First-principles data

crystal  symmetry  case  theory  result  measured
monoclinic Ti₄Cr₃Li₁₁O₁₈  C2/m, monoclinic  -  r²SCAN+U  calculated minimum direct energy gap 2.39 eV  -
monoclinic CdAg₂SiTe₂Se₂  C2, monoclinic  -  HSE06  calculated minimum direct energy gap 1.33 eV; calculated E_gap with SO coupling 1.17 eV  -
monoclinic Fe₆Zn₂S₁₁  C2, monoclinic  -  HSE06  calculated minimum direct energy gap 2.14 eV  -
hexagonal Mo₃V₂N₆  P6₃/mcm, hexagonal  -  r2SCAN  calculated minimum direct energy gap 0.12 eV  -
monoclinic ZrCr₂NiO₆  Pc, monoclinic  -  r²SCAN+U  calculated minimum direct energy gap 2.76 eV  -
hexagonal RhSCl  P6₃mc, hexagonal  -  HSE06  calculated minimum direct energy gap 2.84 eV  -
monoclinic RuY₂O₇  P2₁, monoclinic  -  r²SCAN+rVV10  calculated minimum direct energy gap 0.87 eV  -
hexagonal W₈Sn₅O₂₂  P6₃/m, hexagonal  no spin  r²SCAN+rVV10  calculated minimum direct energy gap 1.76 eV  -
tetragonal Ca₇Li₁₀Rb₂B₄₈F₁₂  P4/mmm, tetragonal  -  HSE06  calculated minimum direct energy gap 0.40 eV  -
Cu3AsS4  I-42m  -  HSE06  calculated minimum direct energy gap 0.90 eV  band gap 1.2 eV
chalcopyrite zinc germanium arsenide  I-42d, tetragonal  -  r²SCAN+rVV10  calculated minimum direct energy gap 0.67 eV  band gap 1.15 eV
rhombohedral PtY₃Gd₃Sr₄Ba₃Te₁₂  R3, rhombohedral  -  HSE06  calculated minimum direct energy gap 0.28 eV  -
monoclinic BiGeS₄  P2₁/c, monoclinic  -  r²SCAN+rVV10  calculated minimum direct energy gap 0.81 eV  -
Cs3Au3Bi2  Cmcm  -  HSE06  calculated minimum direct energy gap 1.52 eV; calculated E_gap with SO coupling 1.37 eV  -
rhombohedral Al₁₅Ga₅O₂₆  R-3m, rhombohedral  -  r2SCAN  calculated minimum direct energy gap 2.18 eV  -
monoclinic Cr₂BaTe₄  P2/c, monoclinic  -  r2SCAN  calculated minimum direct energy gap 0.64 eV  -